## LiBiMgO4 in No. 91
HSE06 results
calculated smallest direct band-gap energy E_g,dir: 2.86 eV

## Cs2WO(O2)F4 in P-1
HSE06 results
calculated smallest direct band-gap energy E_g,dir: 5.09 eV
calculated E_gap with SO coupling: 4.95 eV

## NaSrGeSe in P-42m
HSE06 results
calculated smallest direct band-gap energy E_g,dir: 0.66 eV
calculated E_gap with SO coupling: 0.19 eV

## BaIn2O4 in No. 62
HSE06 results
calculated smallest direct band-gap energy E_g,dir: 3.49 eV
calculated E_gap with SO coupling: 3.35 eV
experimental value: BaIn2O4 (monoclinic, P21/c): band gap = 2.8 eV (powder, diffuse reflectance)

## magnesium silicon nitride in No. 166
HSE06 results
calculated smallest direct band-gap energy E_g,dir: 6.72 eV
experimental value: MgSiN2 (Pna21): smallest direct gap = 6.35 eV (film, optical transmittance)

## Hf2N2Po in No. 71
r2SCANh results
calculated smallest direct band-gap energy E_g,dir: 1.16 eV
calculated E_gap with SO coupling: 0.90 eV
density ρ: 10.01 g/cc
ΔE vs. competing phases: 8 meV per atom

## Na2CaAl2SiO4(PO4)2 in No. 142
HSE06 results
calculated smallest direct band-gap energy E_g,dir: 7.26 eV

## LiCuMgSiS4 in No. 7
r2SCANh results
calculated smallest direct band-gap energy E_g,dir: 3.67 eV
density ρ: 2.68 g/cc
ΔE vs. competing phases: 0 meV per atom

## ordered In0.5Al0.5Br3 in No. 146
HSE06 results
calculated smallest direct band-gap energy E_g,dir: 4.15 eV
calculated E_gap with SO coupling: 3.95 eV

## Ba3GeO5 in No. 130
HSE06 results
calculated smallest direct band-gap energy E_g,dir: 4.73 eV
calculated E_gap with SO coupling: 4.72 eV
density ρ: 5.89 g/cc
ΔE vs. competing phases: -7 meV per atom
experimental value: Ba3GeO5 (tetragonal): density = 5.79 g/cm³

## CaHf(PO4)2 in Pnma
HSE06 results
calculated smallest direct band-gap energy E_g,dir: 7.22 eV
density ρ: 4.40 g/cc
ΔE vs. competing phases: -2 meV per atom

## Ga2Al2Ge4TeSe3 in No. 160
HSE06 results
calculated smallest direct band-gap energy E_g,dir: 1.18 eV
calculated E_gap with SO coupling: 1.09 eV

## NaSr2AsO4 in No. 31
HSE06 results
calculated smallest direct band-gap energy E_g,dir: 4.62 eV
density ρ: 4.45 g/cc
ΔE vs. competing phases: -8 meV per atom

## ZnAl2SiN4 in No. 31
HSE06 results
calculated smallest direct band-gap energy E_g,dir: 5.35 eV

## La4O5Se in No. 164
HSE06 results
calculated smallest direct band-gap energy E_g,dir: 3.59 eV
calculated E_gap with SO coupling: 3.34 eV

## CrTa12O33 in No. 5
HSE06 results
calculated smallest direct band-gap energy E_g,dir: 3.28 eV

## K3LuH6 in No. 14
HSE06 results
calculated smallest direct band-gap energy E_g,dir: 4.24 eV
calculated E_gap with SO coupling: 4.16 eV
density ρ: 2.55 g/cc
ΔE vs. competing phases: 70 meV per atom

## SiB3N4 in No. 166
HSE06 results
calculated smallest direct band-gap energy E_g,dir: 4.89 eV

## H4Si3O4 in No. 4
HSE06 results
calculated smallest direct band-gap energy E_g,dir: 7.37 eV

## BaAg2SiSe4 in No. 121
HSE06 results
calculated smallest direct band-gap energy E_g,dir: 1.94 eV
calculated E_gap with SO coupling: 1.24 eV
experimental value: band gap = 1.83 eV (tetragonal)

## Al6CrV4SiO24 in No. 1
HSE06 results
calculated smallest direct band-gap energy E_g,dir: 2.78 eV

## Ba2FeWO8 in No. 82
HSE06 results
calculated smallest direct band-gap energy E_g,dir: 3.54 eV

## Cs2LuYSi2S8 in No. 1
HSE06 results
calculated smallest direct band-gap energy E_g,dir: 4.04 eV

## barium aluminum tantalate in No. 166
HSE06 results
calculated smallest direct band-gap energy E_g,dir: 5.04 eV
calculated E_gap with SO coupling: 5.01 eV